{"compound": "Zr3In2Ga3", "space_group": "P-6m2", "method": "PET-OMat-S (machine-learned potential)", "compression modulus [GPa]": 72}
{"compound": "Ag2AlGaSe4", "space_group": "I-4", "method": "PBE", "compression modulus [GPa]": 52}
{"compound": "Sn3STe2", "space_group": "P-3m1", "method": "SevenNet-l3i5 (machine-learned potential)", "compression modulus [GPa]": 44}
{"compound": "bulk Janus 3R-MoSSe", "method": "PBE+D3(BJ)", "compression modulus [GPa]": 60}
{"compound": "ordered KBr0.5I0.5", "space_group": "P4/mmm", "method": "PBEsol", "compression modulus [GPa]": 13}
{"compound": "PtSi (platinum silicide)", "space_group": "F-43m", "method": "SevenNet-l3i5 (machine-learned potential)", "compression modulus [GPa]": 107}
{"compound": "Fe3PtNi8", "space_group": "C2/m", "method": "MACE-MPA-0 (machine-learned potential)", "compression modulus [GPa]": 216}
{"compound": "Zr2MoHfSi4", "space_group": "Pm", "method": "PET-OMat-S (machine-learned potential)", "compression modulus [GPa]": 154}
{"compound": "W3Ta3PtAg", "space_group": "Pmmm", "method": "r²SCAN", "compression modulus [GPa]": 251}
{"compound": "ordered Hg0.2Mg0.8S", "space_group": "R3m", "method": "PBEsol", "compression modulus [GPa]": 58}
{"compound": "MoAg", "space_group": "Cmmm", "method": "MACE-MPA-0 (machine-learned potential)", "compression modulus [GPa]": 183}
{"compound": "B1 silver bromide", "method": "r²SCAN", "compression modulus [GPa]": 46, "experimental value": "bulk modulus = 37.77 GPa (isothermal)"}